Calculated properties

PET-OMAD-S (machine-learned potential) gives V2NPO [No. 10] (remark: without LO-TO splitting) a highest-frequency Γ mode without LO–TO splitting of 776 cm-1.
DFT (LDA) gives In2Ga3P2As3 [No. 44] (at 2 gigapascals) a hole effective mass mh* harmonically averaged over directions of 0.081 m_0.
DFT-PBEsol gives W2TeO9 [No. 123] (-2% (001) biaxial strain) a calculated minimum vertical band gap of 1.421 eV.
Stillinger-Weber (force field) predicts that CdZnSeTe [No. 160] (-2.4% (10-10) biaxial strain) has a total energy per atom referenced to zero strain of 10.69 meV atom⁻¹ and a mean in-plane normal stress in the tension-positive convention of -2.603 GPa.
GLLB-SC predicts that SnSi5 [No. 44] has a hole effective mass mh* harmonically averaged over directions of 0.212 m_0.
DFT-PBE predicts that BaAg2ZrTe4 [No. 35] (at 1 gigapascals) has an a of 8.738 Å, a unit-cell parameter b of 10.51 Å, a c-axis length of 5.935 Å, a ρ of 5.819 g/cm3, an average nearest-neighbour interatomic distance of 2.840 Å and a distance from tellurium to the closest atom in its first coordination shell of 2.722 Å.
PBE+D3(BJ) predicts that BiPF10 [P-1] has a volume of 15.1 Å3/atom.
DFT (r2SCAN) gives KLaZr2O6 [No. 25] (remark: doubtful) an electron band mass of 0.71 m_0.
GFN1-xTB (tight binding) gives InGaAl2P4 [No. 111] (-1.2% axial strain in the [001] direction) a total energy per atom referenced to zero strain of 0.604 meV atom⁻¹ and a uniaxial stress σ (positive in tension) of -0.685 GPa.
PBE+D3(BJ) predicts that V2Sn2S7Se [No. 156] (+1% axial strain in the [11-20] direction) has an avg. transverse strain εT of -0.360 %.
PET-OMat-S (machine-learned potential) predicts that Ag3In [P-3m1] (-2.4% biaxial strain in the (0001) plane) has a total energy per atom referenced to zero strain of 9.866 meV atom⁻¹ and a mean in-plane normal stress in the tension-positive convention of -2.154 GPa.
DFT (r2SCAN) gives HfSnO4 [No. 164] a volume of 29.4 Å3/atom.
DFT (LDA) gives cubic cesium lead fluoride [No. 221] (+0.75% (001) biaxial strain) a volume of 21.5 Å3/atom. In the lab, unstrained CsPbF3 (Pm-3m) shows a volume of 21.77 Å³/atom (diffraction).
DFT-PBEsol gives InGa2Al3N6 [No. 8] an a of 11.78 Å, a unit-cell parameter b of 3.196 Å, a c-axis length of 7.611 Å, a ρ of 5.032 g/cm3, an average nearest-neighbour interatomic distance of 1.923 Å and a lattice angle β of the conventional cell of 105.0 °.
SevenNet-0+D3(BJ) (machine-learned potential) gives LaScAl2O6 [No. 155] a lowest optical phonon frequency at Γ (imaginary shown as negative) of -202.4 cm-1.
DFT-PBEsol predicts that VN (vanadium nitride) [No. 187] (keeping the NbN lattice) (remark: doubtful) has a density of states within about 0.2 eV of the Fermi energy of 0.199 states/eV per atom.